Computed values

Pb2SSe(110) [P4/nmm], 12.3 Å thick by HSE03 => calculated energy gap 1.71 eV [observed: bulk PbS0.5Se0.5 (alloy, Fm-3m): band gap = 0.33 eV (300 K)]